With PBE+U, we obtain for Al3 C3 Gd1 (space group P6₃/mmc, #194) a lattice parameter a of 3.451 Å and a lattice constant c of 17.46 Å.

Calculations on As₂Te₃ (arsenic tritelluride) (space group C2/m, #12) with r2SCAN+rVV10 yield a lowest optical phonon frequency at Γ (imaginary shown as negative) of 38.63 cm-1.

With r2SCAN+rVV10, we obtain for Fe1 Mn1 Pt2 (space group I4̄m2, #119) (-1% strain applied along the [001] axis) a magnetic moment of 0.15 μB/atom.

With HSE06@PBE, we obtain for ε-indium monoselenide a calculated direct gap Eg,dir of 0.893 eV. Experiment gives InSe (P-6m2) a band gap of 1.31 eV (4 K, near-band-edge photoluminescence peak).

With DFT (LDA), we obtain for Fe (space group Im-3m) (started as Fmmm) a DOS within ~0.2 eV of EF of 1.047 states/eV per atom, a Fermi velocity averaged over the Fermi surface of 4.198 10⁵ m/s, a spin polarisation of the electronic states near the Fermi level of 30.97 %, a Hill shear modulus of 115.7 GPa, a modulus of elasticity (Hill average) of 300.3 GPa and a C11 of 351.8 GPa. In the lab, it shows a shear modulus of 81.6 GPa (bcc), a Young's modulus of 211 GPa (bcc) and a C11 of 230 GPa (α, single crystal, 298 K).

With DFT (r2SCAN), we obtain for alpha-sodium molybdate a lattice parameter a of 9.067 Å, a density of 3.670 g/cm^3, a mean nearest-neighbor separation of 1.947 Å, a shortest bond length from Na to its first coordination sphere of 2.381 Å and a longest Na–X distance (X = first-shell neighbor) of 2.381 Å. When it is measured, a = 9.108 Å (298 K) and the density is 3.6 g/cm³ (cubic, H1_1 type).

Calculations on CsICl₂ (caesium dichloroiodide) (space group R3̄m, #166) with PBEsol+D3(BJ) yield a calculated band-gap energy of 2.02 eV.

With DFT (LDA), we obtain for In1 Li1 O1 (space group P4/mmm, #123) (at 7.5 GPa) (remark: without LO-TO splitting) a highest Γ-point phonon frequency of 416 cm-1.

With DFT (LDA), we obtain for Al1 Ga5 N6 (space group R3, #146) (remark: doubtful: it includes the strain energy of another functional's geometry) a heat of formation of -0.94 eV per atom.

Calculations on GaAlNAs (space group P3m1) (+2% biaxial strain in the (0001) plane) with DFT-PBEsol yield a mean atomic volume of 16.9 Å^3/atom.

Calculations on Cu1 Ga1 O4 Sc1 (space group R3m, #160) with DFT-PBEsol yield a density of 5.162 g/cm^3, a mean nearest-neighbor separation of 1.959 Å, a lattice parameter a of 3.303 Å, a lattice constant c of 24.73 Å and an average nearest-neighbor distance at the 4-coordinate Cu site of 1.956 Å.

With DFT-PBEsol, we obtain for cubic perovskite rubidium zinc fluoride (space group Pm3̄m, #221) (biaxial ε∥ = +1%, (110) plane) a strain energy of 0.923 meV atom⁻¹.

Calculations on PtS (space group P42/mmc) (+5.4% shear strain between [110] and [001]) with HSE06@PBE yield a calculated direct gap Eg,dir of 1.561 eV. Experimentally, unstrained PtS (P42/mmc) has an optical gap of 0.8 eV (298 K).

Calculations on tetrataenite (NiFe) (+2% (001) biaxial strain, out-of-plane dimension fixed) with DFT-PBEsol yield a lowest optical phonon frequency at Γ (imaginary shown as negative) of 202.1 cm-1.

With DFT-PBE, we obtain for Co5 Cu1 Ru1 (space group P6̄m2, #187) a mean atomic volume of 11.5 Å^3/atom.

Calculations on Nb2 S8 Sn1 W1 (space group C2/m, #12) with DFT-PBE yield a DOS within ~0.4 eV of EF of 0.385 states/eV per atom.